[DFT (PBEsol)] Cu4GaGe in C2/m, Ga_{Cu}^{×} (next to 7 Cu, 4 Ga and 1 Ge), 24-atom cell, from the pure elements: formation enthalpy = 0.43 eV
[r²SCAN+rVV10] Ir3Si in I4/mcm, Bi_{Si}, 25% Bi (remark: doubtful: the average over energy may be far from the value at the Fermi level itself, and can even change the other way): near-Fermi-level density of states (DOS, window half-width ≈ 0.4 eV) = 0.534 states/eV per atom
[HISS] HfZr2Ag, (110) film, about 9 Å thick, with Ti for the outermost Zr: calculated band gap = 0.00 eV
[DFT (r2SCAN)] Cs4Fe2O5 in C2/c, V_{O}^{×} (site 2 of 3), 44-atom cell (remark: not the ground state): avg. 1NN radial relaxation around the defect (+ outward, − inward) = 0.278 Å, largest displacement of a host atom = 0.295 Å
[DFT (r2SCAN)] Mg2LaPt(010) surface in Cmcm, 10.3 Å film: near-Fermi-level density of states (DOS, window half-width ≈ 0.2 eV) = 0.616 states/eV per atom
[DFT-LDA] potassium hexabromoiridate(IV) (K2IrBr6) in C2/m, Br_{Ir}^{×}, 36-atom cell: near-Fermi-level density of states (DOS, window half-width ≈ 0.4 eV) = 0.526 states/eV per atom, max. atomic spin moment ms = 0.002 Bohr magnetons
[DFT (r2SCAN)] Hf5C3Sn2 in C2/m: unit cell dimension a = 5.765 Å, b-axis lattice constant = 3.330 Å, lattice constant c = 17.14 Å
[DFT (r2SCAN)] BaMnFeP2(100) surface in I-4m2, 3.8 Å film: near-Fermi-level density of states (DOS, window half-width ≈ 0.2 eV) = 0.325 states/eV per atom, spin polarization around the Fermi energy = 41.01 %, max. atomic spin moment ms = 3.702 Bohr magnetons
[DFT (PBEsol)] Ta4Ru5Zn(110) surface in P4/mmm, 4.5 Å film: E_vac − EF = 4.61 eV
[HSE03] MgLaCu2 in P63/mmc, (10-10) surface, 4.0 Å film: calculated band gap = 0.00 eV
[DFT (r2SCAN)] MgCd3Te4 in Pm, V_{Cd}^{×} (site 1 of 3), 32-atom cell (remark: doubtful: the moment doesn't fit the electron count, so bands are partly filled on this k-mesh): net spin magnetization integrated over the cell = 1.25 Bohr magnetons, max. atomic spin moment ms = 0.173 Bohr magnetons
[optB88-vdW] ZrTi4(101) surface in I4/m, 10.5 Å film: E_vac − EF = 3.09 eV
[PET-OMAD-S+D3(BJ) (machine-learned potential)] InGa2PAs2 in Cm, Te_{As} (next to 3 Ga and 1 In), 1 in 12: energy of substitution = 0.12 eV
[DFT (PBEsol)] Mg4Zr5(100) surface in I4/mmm, 9.4 Å film: surface energy per unit area = 1.61 J m⁻²
[PET-OMat-S (machine-learned potential)] CaAu2 in Imma, V_{Ca}^{×}, 24-atom cell, Ca-rich: formation enthalpy = 2.92 eV
[DFT (r2SCAN)] potassium tribromide (KBr3) in R-3m, (11-20) slab, 10.6 Å film: calculated band gap = 2.20 eV
[hybrid DFT (HSE06)] Cd8Se3Te5 in Cm, Hg substituting for Cd (site 5 of 5), 1 in 16: unit cell dimension a = 9.059 Å, b-axis lattice constant = 18.12 Å, lattice constant c = 7.839 Å, average of the 4 shortest interatomic distances from the doping site = 2.795 Å, relative variation of the volume per atom = 0.026 %
[hybrid DFT (HSE06)] CsPbCO3F in P-6m2: calculated max. energy gap near EF = 4.725 eV, calculated HOMO-LUMO energy gap ΔEHL = 4.725 eV; vs experimental value: band gap 4.1 eV (experimental value quoted from Tran et al. 2014)
[DFT (r2SCAN)] Zn7Ga3 in P-1: near-Fermi-level density of states (DOS, window half-width ≈ 0.4 eV) = 0.231 states/eV per atom
[AM05+U] NiSe2V2O10 in P-1, neutral Ni interstitial, 30-atom cell: net spin magnetization integrated over the cell = 6.001 Bohr magnetons, max. atomic spin moment ms = 1.782 Bohr magnetons
[PBEsol+D3] Ag2TeI6 in P-31m, sheet, 4 layers: ionisation energy = 5.57 eV
[DFT-LDA] Cs2IrCl4Br2 in I4/mmm, (100) surface, 11.1 Å film: E_vac − EF = 6.15 eV
[MACE-MPA-0 (machine-learned potential)] LaBiO2Te in Fmm2: bulk elastic modulus = 75 GPa
[BEEF-vdW] Pt3S2Se2Te2 in C2/m, (110) surface, 11.0 Å film: near-Fermi-level density of states (DOS, window half-width ≈ 0.2 eV) = 0.446 states/eV per atom